Calculated properties

* Nb6AlSn (space group Pm-3): r2SCAN+SOC formation enthalpy -0.23 eV atom⁻¹
* Rb3OBr (space group Pm-3m): DFT-PBEsol (remark: without LO-TO splitting) top zone-centre optical mode 182 cm⁻¹
* NaAlSe₂ (space group C2): DFT-r2SCAN cell volume per atom 36.9 Å³/atom; vs expt.: NaAlSe2 (C2/c): volume = 24.88 Å³/atom (diffraction)
* CsBe₄P₂As (space group P4/mmm): DFT-r2SCAN cell volume per atom 17.8 Å³/atom
* Hf₄GeC₃ (space group Pm-3m): DFT-PBEsol near-Fermi-level density of states (DOS, window half-width ≈ 0.4 eV) 0.165 states/eV per atom, G_H 140.2 GPa, E_Hill 342.4 GPa, highest Γ-point phonon frequency of the simulation cell 450.1 cm⁻¹, energy relative to the composition-weighted average of HfC and HfGe in their Fm-3m forms 396.2 meV atom⁻¹, Poisson's ratio (Voigt–Reuss–Hill average) 0.221
* Al₃PO₇ (space group R3m): DD-RSH-CAM computed electronic band gap 9.95 eV
* InGa2B2Bi5 (space group R3m), on the lattice of InGa2B2Sb5: DFT-HSE06 near-Fermi-level density of states (DOS, window half-width ≈ 0.2 eV) 0.114 states/eV per atom
* Rh3AuAl4 (space group P4/mmm): DFT (LDA) near-Fermi-level density of states (DOS, window half-width ≈ 0.2 eV) 0.273 states/eV per atom
* MgPd₃Co₂ (space group P-3m1): DFT-HSE06 cell volume per atom 14.5 Å³/atom
* Sr2MnTeO6 (space group Fm-3m): MACE-MPA-0 (machine-learned potential) (remark: not the ground state) G_H 59.57 GPa, E_Hill 152.9 GPa, elastic tensor component C11 202.1 GPa, elastic tensor component C12 75.77 GPa, elastic tensor component C44 57.27 GPa, highest Γ-point phonon frequency of the simulation cell 706.9 cm⁻¹
* Cs3CuF6 (space group P-1), at 6 GPa: DFT-r2SCAN magnetization M 0.20 μB/atom
* ordered Hf₀.₂₅Zr₀.₇₅S₂ (space group Pm): r2SCAN+D3(BJ) (remark: doubtful) electron effective mass 0.58 m₀
* HfNb₂Mo (space group P4/mmm), +3% shear strain between [001] and [100]: DFT-PBEsol lowest q = 0 optical phonon frequency ν_opt (minus sign if imaginary) 104.7 cm⁻¹
* Ti₃Ga (space group Pm-3n): DFT-PBEsol lowest q = 0 optical phonon frequency ν_opt (minus sign if imaginary) 140.9 cm⁻¹
* ordered Hf₀.₅Zr₀.₅SSe (space group Cm), +3% uniaxial strain along [010], other dimensions held: rVV10 E_strained − E_unstrained 7.897 meV atom⁻¹, tension-positive uniaxial stress 3.360 GPa
* Zr₄CN₃ (space group Pm): MACE-MPA-0 (machine-learned potential) bulk modulus B_0 200 GPa
* TeSe2 (space group R-3m): HSE06+D3(BJ) computed electronic band gap 0.40 eV
* Pb₂SnBr₆ (space group R-3m): rVV10 formation enthalpy -1.14 eV atom⁻¹
* B1 CdS, +1% biaxial strain in the (110) plane: MACE-MPA-0 (machine-learned potential) E_strained − E_unstrained 1.492 meV atom⁻¹, direction-averaged in-plane stress σ_ip (positive for tension) 1.138 GPa
* Nb3Rh (space group P4/mmm): DFT (LDA) computed electronic band gap 0.00 eV; vs expt.: Nb3Rh (A15, Pm-3n): band gap = 0 eV (a metal, no gap)
* ordered Cd₀.₄Zn₀.₆S₀.₄Se₀.₆ (space group R3m): DFT-PBEsol cell volume per atom 23.2 Å³/atom
* AlGa₂P₂Sb (space group Imm2): DFT-r2SCAN computed electronic band gap 1.08 eV
* IrCuAl₄ (space group I422): DFT-PBEsol (remark: without LO-TO splitting) top zone-centre optical mode 347 cm⁻¹
* WNb₃Si₃Ge (space group Pm): HISS computed electronic band gap 0.00 eV
* BaAlGaB₂O₇ (space group R3): DFT-r2SCAN electron effective mass 0.55 m₀
* NbFePtPd (space group I-4m2): mBEEF formation enthalpy -0.43 eV atom⁻¹
* MnCdSe₂ (space group R-3m): PBEsol+DMFT highest long-lived on-site d-electron moment in the paramagnetic (PM) phase 3.312 μ_B, largest instantaneous d-electron local moment 3.546 μ_B
* TlSiS₃ (space group P-31m): DD-RSH-CAM computed electronic band gap 1.27 eV
* ordered InP₀.₂₅Sb₀.₇₅ (space group R3m), -4.5% biaxial strain in the (0001) plane, other dimensions held: OFR2 computed electronic band gap 0.00 eV
* rhombohedral BiAlO₃ (space group R3c), +2.4% biaxial strain in the (11-20) plane: r2SCAN+D3(BJ)-ATM static dielectric constant 38.7; vs expt.: unstrained BiAlO3 (rhombohedral, R3c): static permittivity = 94.2 (ceramic, 298 K)
* ordered MoAs₀.₅P₀.₅ (space group Imm2): DFT-PBEsol (remark: without LO-TO splitting) top zone-centre optical mode 414 cm⁻¹
* InSi₃C₃N (space group Pm): mBJ electron effective mass 0.48 m₀